Al substituting for Si in stishovite (SiO2) (space group P42/mnm) (1 in 8) was studied in LDA, where its cell length a equals 4.185 Å, its cell length c equals 2.689 Å, its mean dopant-site bond length (CN = 6) equals 1.845 Å and its lattice volume change on a per-atom basis equals 1.675 %.
In2PSb (space group P3m1) was studied in PBE, where its cell length a equals 4.440 Å, its cell length c equals 7.330 Å, its density equals 5.074 g/cc, its average distance from each atom to its closest neighbor equals 2.661 Å and its minimum distance between any two atoms equals 2.589 Å.
monoclinic CdSnO3 (space group C2/m) was studied in PBEsol, where its cell length a equals 11.98 Å, its lattice constant b equals 3.257 Å and its cell length c equals 7.339 Å.
Within r²SCAN, cubic SrHg (space group Pm-3m) is found to have a cell length a of 3.966 Å. Measurements on it find a = 3.953 Å (Guinier powder X-ray diffraction).
monoclinic ordered W0.6Mo0.4 (space group C2/m) was studied in PBE, where its cell length a equals 13.09 Å, its lattice constant b equals 4.485 Å, its cell length c equals 2.749 Å, its density equals 15.45 g/cc, its average distance from each atom to its closest neighbor equals 2.746 Å and its β angle of the conventional unit cell equals 98.03 deg.
Within PBE, the point defect Ge_P (site 5 of 5) in trigonal In6P5As (space group P3m1) (site fraction 1/15) is found to have a cell length a of 4.229 Å, a cell length c of 20.98 Å, a mean dopant-site bond length (CN = 4) of 2.631 Å and a lattice volume change on a per-atom basis of 0.710 %.
Within PBE, the point defect Pb_Pt in cubic Mo6IrPt (space group Pm-3) (site fraction 1/4) is found to have a cell length a of 5.022 Å, a mean dopant-site bond length (CN = 12) of 2.870 Å and a lattice volume change on a per-atom basis of 1.320 %.
Within PBE, cubic Li3In (space group Fm-3m) is found to have a cell length a of 6.646 Å, a density of 3.070 g/cc, an average distance from each atom to its closest neighbor of 2.878 Å and a minimum distance between any two atoms of 2.878 Å.
The point defect Fe_W in cubic NbWCo4 (space group F-43m) (site fraction 1/4) was studied in PBEsol, where its cell length a equals 6.586 Å, its mean dopant-site bond length (CN = 16) equals 2.743 Å and its lattice volume change on a per-atom basis equals -0.666 %.
beta-GaS was studied in PBE+D3(BJ), where its cell length a equals 3.591 Å and its cell length c equals 15.45 Å. When GaS (P63/mmc) is measured, a = 3.586 Å (GaS type).
Within PBEsol, the point defect S_N (site 1 of 7) in triclinic Hf7ZrCN7 (space group P1) (site fraction 1/14) is found to have a cell length a of 3.172 Å, a lattice constant b of 5.487 Å, a cell length c of 11.39 Å, a mean dopant-site bond length (CN = 6) of 2.430 Å and a lattice volume change on a per-atom basis of 2.852 %.
WIrO4 (space group Cmmm) was studied in LDA, where its cell length a equals 6.497 Å, its lattice constant b equals 6.639 Å, its cell length c equals 3.006 Å, its density equals 11.27 g/cc, its average distance from each atom to its closest neighbor equals 1.959 Å and its minimum distance between any two atoms equals 1.923 Å.
Within r²SCAN, InGa4AlSb6 (space group P3m1) is found to have a cell length a of 4.394 Å and a cell length c of 21.52 Å.
Se substituting for N (next to 3 Si) in Ge3Si3N8 (space group R3) (1 in 16) was studied in PBEsol, where its cell length a equals 9.643 Å, its cell length c equals 5.800 Å, its mean dopant-site bond length (CN = 3) equals 2.292 Å and its lattice volume change on a per-atom basis equals 6.515 %.
tetragonal Ba3HfSn2O9 (space group P4/mmm) was studied in r²SCAN, where its cell length a equals 4.151 Å and its cell length c equals 12.40 Å.
V4AlC3 MAX phase (space group P63/mmc) was studied in PBE, where its cell length a equals 2.920 Å and its cell length c equals 22.78 Å. Experimentally, it has a = 2.93, c = 22.74 Å.